{"compound": "tetragonal SrC2", "space_group": "I4/mmm", "measured": "highest zone-centre phonon = 1847 cm⁻¹ (powder, Raman)", "method": "GGA-PBE", "remark": "without LO-TO splitting", "highest phonon wavenumber at q = 0 (without LO–TO splitting) [cm⁻¹]": 1860}
{"compound": "AlGaIn₂N₄", "space_group": "R3m", "method": "DFT-LDA", "computed energy band gap [eV]": 0.40}
{"compound": "GeSSe", "system": "2D form", "method": "PBE+D3(BJ)", "remark": "doubtful", "CBM depth below vacuum [eV]": 5.81}
{"compound": "Al₂GaSb₃", "space_group": "I4̄m2", "method": "PET-OMat-S (machine-learned potential)", "bulk elastic modulus [GPa]": 48}
{"compound": "Mg2CdZn2O5", "space_group": "R3m", "method": "r2SCAN+rVV10", "computed lowest direct band-gap energy E_dir [eV]": 1.043}
{"compound": "Sb", "space_group": "Pm-3m", "method": "vdW-DF-cx", "DOS within ~0.2 eV of EF [states/eV per atom]": 0.476, "mean carrier speed at the Fermi energy [10⁵ m/s]": 16.02}
{"compound": "W₆Ti", "space_group": "Fmmm", "system": "+1.2% biaxial strain in the (001) plane", "method": "EAM (force field)", "strain energy per atom [meV atom⁻¹]": 7.089, "mean biaxial stress (tension positive) [GPa]": 5.740}
{"compound": "WSi₂", "space_group": "P6/mmm", "measured": "WSi2 (I4/mmm): formation enthalpy = -92.885 kJ/mol", "method": "PET-OMAD-S (machine-learned potential)", "formation energy from the elements [eV per atom]": 0.25}
{"compound": "AlV₂C MAX phase", "space_group": "P6₃/mmc", "method": "GGA-PBE", "average volume per atom [Å^3/atom]": 12.0}
{"compound": "Ga4N", "space_group": "Pm-3m", "method": "WC", "DOS within ~0.2 eV of EF [states/eV per atom]": 0.455}
{"compound": "TiHfPb₂O₆", "space_group": "Amm2", "method": "GGA-PBE", "computed energy band gap [eV]": 2.24}
{"compound": "Ta5HfC3Si3", "space_group": "Cm", "system": "-3% biaxial strain in the (001) plane", "method": "GGA-PBEsol", "largest Si–ligand distance in the first coordination shell [angstrom]": 3.087, "(001) out-of-plane strain [%]": 3.077}